[transition-state theory on r²SCAN+rVV10] amorphous Si3N4 with surface densities of 4.3 NH2 and 4.3 NH per nm², reaction N-H* + SiH3(NSi2H6) → N-SiH2(NSi2H6)* + H2, 1.16 nm² cell, gas at 10 Pa (remark: this method missed its lab check on sticking probabilities; a lower path may exist; an unconfirmed saddle; its edge-sharing tetrahedra may be unusually reactive; one patch of a glass that a learned potential made; the slab has a lower form; with estimated vibrations): Arrhenius activation energy of the reaction from the adsorbed state (250 °C) = 0.88 eV, log10 of the prefactor of the reaction from the adsorbed state in s⁻¹ (250 °C) = 12.1, log10 of the rate constant of the reaction from the adsorbed state in s⁻¹ (250 °C) = 3.6, log10 of the reverse rate constant in s⁻¹ (250 °C) = -2.2, log10 of the reaction probability per collision (250 °C) = -8.3
[r²SCAN+rVV10] single Ru adatom on 1 ML pseudomorphic Ta/Mo(110) (remark: the added element's arrangement is assumed): distance to the nearest Ta atom (at its lowest site) = 2.42 Å, height above the clean surface's outermost atom (at its lowest site) = 1.81 Å, Bader charge (at its lowest site) = -0.94 e, magnitude of its Hirshfeld spin moment (at its lowest site) = 0.00 μB
[r²SCAN+rVV10] amorphous Al2O3 with 7.2 OH per nm², reaction O-H* + SiMe2(nBu)(NMe2) → O-SiMe2(nBu)* + HNMe2 (SiMe2(nBu)(NMe2) = butyl(dimethylamino)dimethylsilane), 2.22 nm² cell (remark: one patch of a glass that a learned potential made; the slab has a lower form): H-N distance at the transition state (a bond that the reaction forms) = 1.03 Å, Si-O distance at the transition state (a bond that the reaction forms) = 1.84 Å, O-H distance at the transition state (a bond that the reaction breaks) = 2.31 Å, Si-N distance at the transition state (a bond that the reaction breaks) = 2.16 Å, lower bound on the transition state's imaginary frequency = 55 cm-1, zero-point correction to the transition-state energy (relative to the separated reactants) = 0.17 eV
[LAK on r²SCAN geometries] InGaZnO4 (amorphous), In atom (with a share of the trapped electrons; neighbours O at 2.08, 2.17 and 2.26 Å; nearest metal Ga at 2.64 Å; 1.57 Å from the defect) at an O vacancy holding one H (charge -1; as H on metal; the missing O was bonded to 1 In, 1 Ga and 1 Zn; nearest metals In at 1.6 Å, Ga at 1.7 Å, Zn at 2.5 Å, Zn at 2.7 Å and Ga at 3.7 Å) (remark: such values missed their lab check, which had only other elements; a learned potential made the glass; metals trap two of the electrons, and in HSE06 such forms are almost never as stable as charge +1): quadrupole coupling C_Q of ¹¹⁵In = 364 MHz, field-gradient asymmetry η = 0.77
[HSE06-D3(BJ)//r²SCAN+rVV10] F-terminated m-HfO2(-111) (18.3 F nm⁻²), reaction Hf* + 4 F* + 3 H(Me2amd)(g) → Hf vacancy + HfF(Me2amd)3(g) + 3 HF(g) (Me2amd = N,N'-dimethylacetamidinate) at a top Hf atom (originally bonded to already come out onto the surface, 6.3 Å from its site, and has 6 F), in a rebuilt form of the surface, 1.31 nm² cell (remark: r2SCAN+rVV10 missed its lab check on which materials etch; the surface has many rebuilt forms, and lower ones may exist; the surface is metastable, as it has a lower form): overall reaction energy per atom removed = 3.77 eV
[HISS] α-GaN, H_{i}-V_{Ga}, net spin 1 μB at charge -1 and 0 μB at charge -2 (remark: such values missed their lab check): emission width at 0 K (electron capture at charge -1) = 0.45 eV, emission width at 0 K (hole capture at charge -2) = 0.43 eV
[B3LYP-D4/C-PCM with no outer waters] [Ni(H2PO4)2(H2O)4](aq), octahedral, triplet, ligand bound by 2 phosphoryl O, protonated at phosphoryl O ×4; ligand, in any protonation state: phosphate: highest harmonic wavenumber = 3822 cm-1
[vdW-DF2] tBuOH adsorbed on bare Ru(0001), coverage 0.99 per nm², intact (remark: the same calculation in r2SCAN+rVV10 missed its lab check): adsorption energy (negative if bound) = -0.68 eV
[transition-state theory on r²SCAN+rVV10] methylated amorphous SiO2 with 2.8 Si-CH3/nm² and 1.4 OH/nm² (model of SiOCH), reaction O-H* + PH2(tBu) → O-PH(tBu)* + H2 (PH2(tBu) = (tert-butyl)phosphine), 1.45 nm² cell, gas at 10 Pa (remark: this method missed its lab check on sticking probabilities; one patch of a glass that a learned potential made; the slab may have a lower form; with estimated vibrations): log10 of the net rate per site in s⁻¹, ignoring competing reactions (150 °C) = -28.0, log10 of the net rate per site in s⁻¹, ignoring competing reactions (250 °C) = -23.0, log10 of the net rate per site in s⁻¹, ignoring competing reactions (350 °C) = -19.5, log10 of the net rate per site in s⁻¹, ignoring competing reactions (450 °C) = -16.9
[RPBE on r²SCAN geometries] silver in place of an tungsten atom in amorphous Ta40W35Si25, mean over sites (remark: not checked against measurements; a learned potential made the glass; only 2 sites gave a value): substitution energy (against bulk Ag and bulk W) = 1.11 eV
[r2SCAN] LiMg2Tl [Fm-3m] (remark: the lattice has imaginary phonons at 295 K in one or more functionals): lattice constant a = 6.909 Å [experiment: a = 6.837 Å (diffraction)]
[LDA] wurtzite BeO alloyed with Zn at 33.3% of the cation sites, stress-free, one quasi-random Be32Zn16O48 cell (remark: not checked against measurements): static permittivity perpendicular to c (at fixed strain) = 7.92, static permittivity along c (at fixed strain) = 8.68, optical permittivity perpendicular to c = 3.54, optical permittivity along c = 3.63